First-principles data

crystal; space group; theory; remark; calculated band gap [eV]; experiment
strontium pyroantimonate weberite; -; r2SCAN+U; -; 2.3; band gap = 4.0 eV (weberite)
wolframite-type indium tantalate; -; DD-r2SCANH with spin-orbit coupling; -; 6.2; -
Sr3(AsO4)2; R-3m; TASK; -; 6.3; -
Mg3Ga2Se6; C2, #5; hybrid DFT (HSE06); -; 2.5; -
Al2BP3O12; P6_3/m, #176; r2SCANh; -; 7.8; -
Mg2GeSiAs4; I-4, #82; DD-r2SCANH with spin-orbit coupling; -; 1.9; -
In2S3 (indium sulfide); Imm2, #44; hybrid DFT (HSE06); -; 1.9; In2S3 (I41/amd): band gap = 2.12 eV (powder, optical characterisation)
TbAgO2; R-3m, #166; hybrid DFT (HSE06); 4f levels left out; 3.8; -
PtIn6Ge2O9; Fm-3m, #225; hybrid DFT (HSE06); -; 2.6; -
ZrSnO4; P2/c, #13; hybrid DFT (HSE06); -; 5.3; -
chalcopyrite silver indium sulfide; I-42d, #122; DD-r2SCANH with spin-orbit coupling; -; 1.7; band gap = 1.87 eV (300 K)
SrCoRuO5; C2/c; r2SCAN+U; -; 0.3; -
K2LiVO4; C2/m; DD-r2SCANH; -; 7.8; -
La2HfPd9; P4/mmm, #123; DFT (r2SCAN); -; 0.0; -
SnO2; P3121; hybrid DFT (HSE06); -; 3.8; SnO2 (tetragonal): band gap = 3.6 eV (bulk value)
Cu2ZnSiTe2S2; P1, #1; hybrid DFT (HSE06); -; 2.1; -
Ba2SeO5; I4mm, #107; HSE06+D3; -; 4.0; -
Na2Ga2GeS6; Fdd2, #43; hybrid DFT (HSE06); -; 3.9; band gap = 3.29 eV (orthorhombic)
Rb2HgSnTe4; I-42m, #121; r2SCAN+rVV10; -; 0.8; -
Ni6ZnSn; Fm-3m; DFT (r2SCAN); -; 0.0; -
InGeSe3; P-31m, #162; hybrid DFT (HSE06); -; 1.4; -
AgCd2InSe4; I-42m; hybrid DFT (HSE06); -; 1.2; -
Zn2Sn2SbAs3; C2, #5; r2SCAN+rVV10; -; 0.1; -
Cs3KS4; Pmm2, #25; hybrid DFT (HSE06); -; 2.7; -
Pd5GaP; P4/mmm, #123; DFT (r2SCAN); -; 0.0; -
Sc5AsSe5; C2/m, #12; r2SCAN+rVV10; -; 0.0; -
wurtzite-derived beryllium silicon nitride; -; hybrid DFT (HSE06); -; 6.5; -
Ba3ZnTiWO9; P6_3mc, #186; r2SCANh; -; 4.2; -
chalcopyrite zinc germanium arsenide; -; G0W0 with spin-orbit coupling; -; 1.1; band gap = 1.15 eV (chalcopyrite, 300 K)
Ag2GaAlSe4; I-4, #82; DD-RSH-CAM with spin-orbit coupling; -; 2.3; -
Ca2Ti3O8; C2/m, #12; an optimally tuned hybrid; -; 5.0; -
Na2ZrSe3; C2/m; DD-RSH-CAM with spin-orbit coupling; -; 2.4; -